Simulation summary

According to LDA, Sn₂As₂Te₅ (P-3m1) has a theoretical electronic band gap of 0.19 eV.

At the r2SCAN+D4 level, BeZn₂Te₃ (P3m1) (at p = 1 GPa) shows a theoretical electronic band gap of 2.31 eV.

According to LDA, MgSiAs₂ (Pna2₁) has a theoretical electronic band gap of 1.33 eV. When MgSiAs2 (I-42d) is measured, the band gap is 1.83 eV.

At the HSE06 level, Rb2SeBr4 (I4/mmm) shows a theoretical electronic band gap of 2.90 eV.